Transverse speed of sound, by material and method

AlB2-type TiB2 (P6/mmm)
- calculated, HSE: 7.882 km/s
- calculated, GGA-PBE: 7.567 km/s
- calculated, GGA-PBEsol: 7.681 km/s
- lab: 7450 m/s, or 7.45 km/s (ceramic, ultrasonic)

rock-salt YS
- calculated, GGA-PBEsol: 3.102 km/s
- calculated, GGA-PBE: 3.051 km/s
- calculated, r²SCAN: 3.18 km/s
- lab: 3181 m/s, or 3.181 km/s (NaCl type, polycrystal)
- lab: 3.18 km/s (from the elastic constants, on a single crystal)

dhcp La
- calculated, r²SCAN: 1.494 km/s
- calculated, GGA-PBEsol: 1.672 km/s
- lab: 1.486 km/s (293 K)
- lab: 1540 m/s, or 1.54 km/s (α)
- lab: 1.5 km/s
- lab: 1.51 km/s

Mn2GeO4 (Pnma)
- calculated, r2SCAN+U: 3.13 km/s
- lab: 3.3 km/s (olivine structure, polycrystal, bulk density 4.72 g/cm3)
- lab: 3.39 km/s (olivine structure, polycrystal, bulk density 4.72 g/cm3)

CO2 (Pa-3)
- calculated, r2SCAN+rVV10: 1.85 km/s
- lab: 1.65 km/s (80 K, sound velocity measurement by Yamashita and Kato)

Ti3SiC2 (P63/mmc)
- calculated, r²SCAN: 5.73 km/s
- calculated, GGA-PBEsol: 5.69 km/s
- calculated, LDA: 5.73 km/s
- lab: 5.613 km/s (polycrystal, ultrasonic pulse-echo)
- lab: 5570 m/s, or 5.57 km/s (312 MAX phase)
- lab: 5.67 km/s (polycrystal, resonant ultrasound spectroscopy)
- lab: 5.61 km/s (polycrystal)

zinc-blende GaP (F-43m)
- calculated, LDA: 3.647 km/s
- calculated, r²SCAN: 3.726 km/s
- calculated, GGA-PBE: 3.572 km/s
- lab: 3.75 km/s

211 MAX phase Nb2AlC
- calculated, LDA: 4.34 km/s
- calculated, GGA-PBEsol: 4.319 km/s
- calculated, rev-vdW-DF2: 4.27 km/s
- lab: 4.31 km/s (by ultrasonic pulse echo, on a polycrystal)
- lab: 4.306 km/s (polycrystal, ultrasonic speeds of sound)